Within r²SCAN, cesium lead bromide [No. 140] (+0.8% biaxial strain in the (110) plane) is found to have an a of 8.237 angstrom, a c-axis lattice parameter of 12.15 angstrom, a crystal density of 4.673 g cm⁻³, a mean distance to the closest neighbouring atom of 3.153 angstrom, a shortest Pb–X distance (X in the first shell) of 2.988 angstrom and a longest Pb bond length in the first coordination shell of 3.037 angstrom. Measurements on unstrained CsPbBr3 (orthorhombic, Pnma) find a density of 4.86 g/cm³. Cl1 H1 O1 Sr1 [No. 186] was studied in r2SCAN+D3(BJ), where its εs equals 6. Cu4 S4 Zr1 [No. 121] (+1.6% biaxial strain in the (110) plane) was studied in r²SCAN, where its (110) out-of-plane strain equals -1.189 %. ordered BeSiP1.5Sb0.5 [No. 5] was studied in PBEsol+SOC, where its atomic volume equals 18 Å3/atom. Al1 N7 Sc6 [No. 139] was studied in PET-OMAD-S (machine-learned potential), where its E_f equals -1.9 eV/atom. Within r²SCAN, C3 N1 Sc5 [No. 186] (+3% shear strain between [0001] and [1-100]) is found to have a calculated band gap of 0.2 eV. CaPbF6 [R-3] was studied in GGA-PBEsol (remark: doubtful: it relaxed to a cell whose proportions differ from the given one's by over 8%), where its E_f equals -2.7 eV/atom. Within GGA-PBEsol, Mg2Sc2Cd3Zn [P-4m2] is found to have a resistivity ρ at 300 K of 12 μΩ·cm. Hf1 In2 Sn1 [No. 119] was studied in HSE06, where its atomic volume equals 22 Å3/atom. Within HSE06, ordered Mg0.5Cd0.25Hg0.25Te [No. 156] is found to have an E_f of -0.7 eV/atom. Al1 Cl6 Cs2 Na1 [No. 225] was studied in PBEsol+D3(BJ), where its average high-frequency dielectric constant equals 2.902, its n∞ (orientational average) equals 1.704 and its double refraction (ne − no) equals 0.000. Ta4 W5 [No. 12] (on the lattice of W5Mo4) was studied in r²SCAN, where its electronic DOS in a window of about ±0.2 eV centered on the Fermi energy equals 0.513 states/eV per atom. Within r²SCAN, Si4GeSn3 [P2] is found to have an E_f of 0.1 eV/atom. Within PET-OMAD-S (machine-learned potential), ZrOTe [P4/nmm] is found to have an atomic volume of 19 Å3/atom. Within HSE06, Ag1 Au4 Ba2 Bi3 [No. 115] is found to have an atomic volume of 28 Å3/atom. SrGeTeO6 [P312] was studied in GGA-PBEsol, where its atomic volume equals 13 Å3/atom. In experiments on it, the volume is 13.34 Å³/atom (diffraction). As3 B3 Ga1 Sb1 [No. 156] was studied in LDA, where its C44 equals 66.66 GPa, its Poisson's ratio (Hill) equals 0.224, its Vickers hardness HV from an empirical formula equals 11.34 GPa, its longitudinal wave velocity of the polycrystalline aggregate equals 6.091 km/s, its isotropic aggregate VS equals 3.634 km/s and its Debye temperature ΘD from the average sound velocity equals 471.5 K. Within Tersoff (force field), beta-cristobalite silica [No. 122] (+3% uniaxial strain along [100]) is found to have an atomic volume of 16 Å3/atom. In experiments on unstrained SiO2 (P3221), the volume is 12.56 Å³/atom (298 K, diffraction). Br2 Cl1 H3 I3 K3 [No. 1] was studied in r²SCAN, where its conduction-band effective mass equals 0.40 m0. LiO [P42/mnm] was studied in r²SCAN, where its median photon energy of the optical transitions equals 9.804 eV. Co3 Ni2 Rh1 [No. 123] was studied in PBEsol+SOC, where its total magnetic moment per atom equals 1.2 μ_B/atom. Within MS2, Au1 Cu1 Hf1 Ti1 [No. 99] is found to have an electronic DOS in a window of about ±0.2 eV centered on the Fermi energy of 0.543 states/eV per atom and a mean magnitude of the group velocity on the Fermi surface of 4.050 10⁵ m/s. Within PBE0, ordered Mg0.5Cd0.5GeAs2 [No. 82] (+1% uniaxial strain along [100]) is found to have an atomic volume of 25 Å3/atom. KAuO2 [Cmcm] (+1.5% biaxial strain in the (001) plane) was studied in GGA-PBEsol, where its εs equals 7. Within vdW-DF2, As1 Cl1 Sr2 [No. 166] is found to have a Debye temperature ΘD from the average sound velocity of 226.1 K. H1 S1 Y1 [No. 187] (-1.6% biaxial strain in the (11-20) plane) was studied in DD-r2SCANH, where its calculated lowest direct bandgap equals 3.164 eV. B4 magnesium oxide was studied in r²SCAN, where its Tr(κL)/3 at 300 K equals 111.4 W m⁻¹ K⁻¹, its lattice thermal conductivity κ⊥ (normal to c) at 300 K equals 102.5 W m⁻¹ K⁻¹, its lattice thermal conductivity κL along c at 300 K equals 129.0 W m⁻¹ K⁻¹ and its mean κ_lat of the monoisotopic crystal at T = 300 K equals 123.8 W m⁻¹ K⁻¹. In experiments on MgO (Fm-3m), the thermal conductivity is 37.7 W/(m K) (298 K) and the thermal conductivity is 60 W/(m K) (295 K). In experiments on MgO (NaCl structure, Fm-3m), the thermal conductivity is 37 W/(m K). Within PET-MAD-S 1.6 (machine-learned potential), SrAu2Si2 [I4/mmm] is found to have a min. optical phonon freq. at Γ (imag. as negative) of 48.65 cm⁻¹. Within r²SCAN, In2 N1 P1 [No. 160] (remark: without LO-TO splitting) is found to have a highest phonon wavenumber at q = 0 (without LO–TO splitting) of 538 cm⁻¹. Ce1 Fe1 Ge3 [No. 107] (+1% uniaxial strain along [001]) was studied in HSE06, where its calculated band gap equals 0.0 eV. As measured, unstrained Ce1 Fe1 Ge3 (I4mm) has a band gap of 0 eV (a metal, no gap). Co1 Pt8 [No. 139] was studied in GGA-PBEsol, where its min. optical phonon freq. at Γ (imag. as negative) equals 92.61 cm⁻¹. Within HSE06, ordered FrRb3Te1.5Se0.5 [No. 42] is found to have an E_f of -1.1 eV/atom.